Calculated properties

[r²SCAN+D3(BJ)] h-gallium monotelluride, uniaxial strain ε = +2.4% along [1-100]: strain energy per atom = 3.929 meV/atom, stress along the uniaxial loading direction (positive for tension) = 1.710 GPa
[DFT-PBEsol] MnCr2Se4 [P-1]: longest Mn bond length in the first coordination shell = 2.606 Å
[DFT (LDA)] Hf2NbSe2Te4 [P3m1] (remark: doubtful: it includes the strain energy of another functional's geometry): ΔH_f = -0.83 eV atom⁻¹
[r²SCAN+rVV10+SOC] SnPbSi2Te6 [P312]: cell volume per atom = 32.6 Å3/atom
[DFT-HSE06] CaZn2AlGa [F222]: cell volume per atom = 19.3 Å3/atom
[DFT-PBEsol] Ta2O5 [C2/m], +2% biaxial strain in the (100) plane: strain energy per atom = 6.036 meV/atom, direction-averaged in-plane stress σ_ip (positive for tension) = 2.674 GPa
[r²SCAN+D3(BJ)-ATM] MgGa4O7 [C2/c]: hole effective mass (harmonic mean over directions) = 1.387 m_0
[SevenNet-0+D3(BJ) (machine-learned potential)] Sc2TaNbO8 [P-1]: Hill shear modulus = 81.83 GPa, aggregate Young's modulus Y (VRH) = 215.5 GPa, highest zone-center phonon frequency of the computed cell = 804.4 cm⁻¹, ν_H = 0.317, isotropic aggregate V_P = 7.359 km/s, polycrystalline shear wave velocity = 3.809 km/s
[r²SCAN+D4] BeZnSe2 [P-4m2]: static dielectric constant ε_0 = 8.5
[OFR2] HfMoN2 [Pmmn] (remark: doubtful: it includes the strain energy of another functional's geometry): ΔH_f = -1.20 eV atom⁻¹
[AM05] FrRbAg2Te2 [P-3m1], under 1.5 GPa pressure (remark: without LO-TO splitting): highest Γ-point phonon frequency = 147 cm⁻¹
[HISS] MoNi4 [I4/m], -1.5% biaxial strain in the (001) plane: calculated band gap = 0.00 eV [expt.: unstrained MoNi4 (I4/m): band gap = 0 eV (metallic, no gap)]
[DD-PBE0] K2MgH3F [Immm], under 4.5 GPa pressure: calculated minimum vertical band gap = 6.976 eV
[DFT-HSE06] In3GaNSb3 [R3m]: calculated band gap = 0.00 eV
[MS1] W3Mo3Al2C4 [P3m1] (remark: doubtful: it includes the strain energy of another functional's geometry): ΔH_f = 0.16 eV atom⁻¹
[WC] MoNi3Al2 [P4/mmm] (remark: doubtful: it includes the strain energy of another functional's geometry): ΔH_f = -0.42 eV atom⁻¹
[rev-vdW-DF2] AuNCO [Cmcm]: electron effective mass = 0.79 m_0
[DD-RSH-CAM] Ag3SO4F [P-43m], -1% uniaxial strain along [110]: calculated band gap = 4.79 eV
[DFT-HSE06] V2Rh [Fd-3m]: lowest zone-center optical phonon frequency (negative if imaginary) = 131.3 cm⁻¹
[DFT-r2SCAN] Ag2Pt5Cu [I4/mmm]: cell volume per atom = 15.3 Å3/atom
[MACE-MPA-0+D3(BJ) (machine-learned potential)] CaMg2S3 [P-3m1]: cell volume per atom = 18.7 Å3/atom
[PBEsol+SOC] V4IrAu [P4/mmm]: mean density of states in a window of roughly ±0.2 eV centred on E_F = 1.525 states/eV per atom
[PET-OMAD-S (machine-learned potential)] HgZn4S4Se [R3m]: ΔH_f = -0.65 eV atom⁻¹
[DFT-HSE06] In2GaP3 [R3] (remark: without LO-TO splitting): highest Γ-point phonon frequency = 360 cm⁻¹